Calculated properties

[DFT (r2SCAN)] Co2MnWP2(100) [No. 31], 7.1-Å-thick slab: calculated VBM–CBM gap = 0.0 eV
[r2SCAN+D3(BJ)-ATM] BiCdO2Cl [No. 11]: calculated VBM–CBM gap = 3.5 eV
[DFT (PBE)] strontiofluorite (SrF2), (111) facet, 16.6-Å-thick slab: ionization energy = 7.7 eV; vs experimental value: SrF2 (Fm-3m): ionisation energy 10.96 eV (printed as work function, Fermi energy plus half the gap)
[PET-MAD-S 1.6 (machine-learned potential)] zhangpeishanite (BaFCl): V/N = 23 Å3/atom; vs experimental value: volume 23.56 Å³/atom (diffraction)
[PET-OMat-S (machine-learned potential)] MgCsCl3(10-10) [No. 194], 12.5-Å-thick slab: surface energy σ = 0.1 J m⁻²
[DFT (LDA)] AlBNP [No. 187], neutral B_P defect, 48-atom simulation cell, with respect to the elemental phases (remark: doubtful: it includes the strain energy of another functional's geometry): E_f = 2.5 eV
[DFT (PBEsol)] beta-GaSe: calculated lowest direct bandgap = 0.728 eV; vs experimental value: smallest direct gap 1.97 eV (powder, diffuse reflectance)
[PBE0@PBE] tetragonal WO3 [P4/ncc]: calculated widest band gap in the vicinity of the Fermi level = 3.256 eV, calculated gap between the highest occupied and lowest unoccupied levels = 3.256 eV; vs experimental value: WO3 (P21/c): band gap 2.7 eV (indirect)
[DFT (PBEsol)] MoW(110) [No. 67], 7.7-Å-thick slab: work function Φ = 4.4 eV
[SevenNet-0 (machine-learned potential)] HgCd4MgSe3S3 [No. 8]: bulk elastic modulus = 47 GPa
[HSE06@PBE] Ge2SeTe [No. 26], two-dimensional structure, 3L (remark: doubtful: the cells may differ in a second way, such as a distortion that only some of them made, so their differences needn't come from the stated change): calculated lowest direct bandgap = 0.627 eV
[DFT (PBE)] rock-salt BaTe(110) [No. 225], 7.5-Å-thick slab: calculated VBM–CBM gap = 0.9 eV